Computed values

[hybrid DFT (HSE06)] K4Na2PAs (P-6m2, no. 187), constrained to the K4Na2PSb lattice: calculated Eg = 0.65 eV
[hybrid DFT (HSE06)] Cs4AuLiAs2 (C2/m, no. 12): calculated Eg = 1.69 eV
[WC] GeSi5 (Imm2, no. 44): calculated Eg = 0.46 eV
[HISS] FeRu3Ga12 (Amm2, no. 38), +3.6% (001) biaxial strain: calculated Eg = 0.78 eV
[DFT-LDA] LiCdInSe3 (Cm, no. 8): calculated Eg = 1.02 eV
[vdW-DF3-opt2] Ni2SnSb (P-6m2, no. 187), +2.4% (0001) biaxial strain: calculated Eg = 0.00 eV
[HSE03] TeO3 (R-3c, no. 167), -1.6% (10-10) biaxial strain: calculated Eg = 2.92 eV; vs expt.: unstrained TeO3 (VF3-type rhombohedral (phase I, beta-TeO3), R-3c): band gap 3.25 eV (powder)
[hybrid DFT (HSE06)] CaFe2O3 (Immm) (remark: doubtful): calculated Eg = 1.63 eV
[r2SCAN+D3(BJ)-ATM] L12 Pd3Cu: calculated Eg = 0.00 eV
[hybrid DFT (HSE06)] GaScIn2N4 (Cm, no. 8), +1% (100) biaxial strain: calculated Eg = 2.08 eV
[HSE06+D3(BJ)] POBr (P4/nmm, no. 129): calculated Eg = 1.41 eV
[hybrid DFT (HSE06)] MgBeCd4Se2Te4 (C2, no. 5): calculated Eg = 1.87 eV
[LAK] TiAgZn (P-6m2, no. 187): calculated Eg = 0.00 eV
[hybrid DFT (HSE06)] Mg4SSe2Te (Pmm2): calculated Eg = 2.66 eV
[mBEEF] Ga3N2As (P3m1, no. 156): calculated Eg = 0.00 eV
[hybrid DFT (HSE06)] InAl4P4As (R3m, no. 160): calculated Eg = 1.90 eV